Computed values

At the r2SCAN level, Rh₄Cu (space group I4/m) shows a shear modulus G of 123 GPa, an E of 318 GPa, a Poisson's ratio of 0.29, a crystal density of 11.8 g/cc, a hydrostatic bulk modulus of 256 GPa and a universal elastic anisotropy index of 0.50.

At the r2SCAN level, Ba₂ZnGa₃Al₄ (space group P4̄m2) shows a shear modulus G of 34.5 GPa, an E of 85.6 GPa, a Poisson's ratio of 0.24, a crystal density of 4.85 g/cc, a hydrostatic bulk modulus of 55.2 GPa and a universal elastic anisotropy index of 0.13.

At the r2SCAN level, Ca2Sb2O7 (space group Fd-3m) shows a shear modulus G of 105 GPa, an E of 259 GPa, a Poisson's ratio of 0.24, a crystal density of 5.23 g/cc, a hydrostatic bulk modulus of 164 GPa and a universal elastic anisotropy index of 0.04. Measurements on Ca2Sb2O7 (Imma) find a bulk modulus of 154.6 GPa (295 K, high-pressure X-ray diffraction to 9.23 GPa).

At the r2SCAN level, Zr₃RhIrIn₃ (space group P6̄) shows a shear modulus G of 60.8 GPa, an E of 158 GPa, a Poisson's ratio of 0.30, a crystal density of 9.42 g/cc, a hydrostatic bulk modulus of 130 GPa and a universal elastic anisotropy index of 0.17.